## ZrCdAl2 (P4/mmm)
MACE-MPA-0 (machine-learned potential) results
ΔHf: -0.35 eV atom⁻¹

## C₃H₁₂GaN (No. 160), at 4 GPa
HSE06+D3 results
lowest zone-centre optic mode frequency (negative when imaginary): -198.3 cm-1

## In₈AsPS₄ (No. 38)
r²SCAN results
ΔHf: -0.31 eV atom⁻¹

## Fe₂Rh₈Zn₂SnPb₃ (No. 139)
r²SCAN results
mean atomic volume: 15.5 Å3/atom

## RbLiZrF6 (P312)
GGA-PBEsol results
static dielectric constant κ: 6.0

## FeCo2Ga (P4/mmm)
OFR2 results
near-Fermi-level density of states (DOS, window half-width ≈ 0.2 eV): 0.359 states/eV per atom
mean carrier speed at the Fermi energy: 4.297 10⁵ m/s
DOS spin polarization near EF: 29.34 %
highest spin magnetic moment among all atomic sites: 2.777 μB

## AgAlS₂ (silver aluminum disulfide) (No. 166)
GGA-PBEsol results
hole eff. mass (directional harmonic avg.): 0.636 m_0

## Ir₂CoPdSi₂ (No. 156), (0001) biaxial strain, ε = -2%
HSEsol results
near-Fermi-level density of states (DOS, window half-width ≈ 0.4 eV): 0.283 states/eV per atom
DOS spin polarization near EF: -12.83 %
highest spin magnetic moment among all atomic sites: 2.138 μB

## B₂PAs (No. 160), (101̄0) biaxial strain, ε = -2.4%
evGW@r2SCAN results
calculated VBM–CBM gap: 1.53 eV

## C₇H₁₀Se₅ (No. 1)
LDA results
mean atomic volume: 11.6 Å3/atom

## C₁₈H₈N₄O₂ (No. 12), at 1 GPa
vdW-DF3-opt2 results
mean atomic volume: 8.9 Å3/atom
measured: C18H8N4O2 (C2/m) at ambient pressure: volume = 10.04 Å³/atom (296 K, diffraction)

## AlTe₂ (No. 2)
PBEsol+D3(BJ) results
calculated VBM–CBM gap: 0.28 eV

## Ti₄AuIn₃ (No. 123)
GGA-PBEsol results
mean atomic volume: 17.9 Å3/atom

## C₂₀H₁₂Br₂N₄O₄ (No. 9)
LDA results
hole eff. mass (directional harmonic avg.): 3.090 m_0

## Lu₂SiSe (No. 166)
r²SCAN results
Debye temperature (elastic): 284.3 K

## In₂Al₄As₅P (No. 156), same cell size and shape as Ga₂Al₄As₅P
SevenNet-l3i5 (machine-learned potential) results
elastic stiffness constant C44: 18.72 GPa
νH: 0.365
longitudinal acoustic velocity (polycrystalline average): 5.062 km/s
polycrystalline shear wave velocity: 2.336 km/s
Debye temperature (elastic): 275.1 K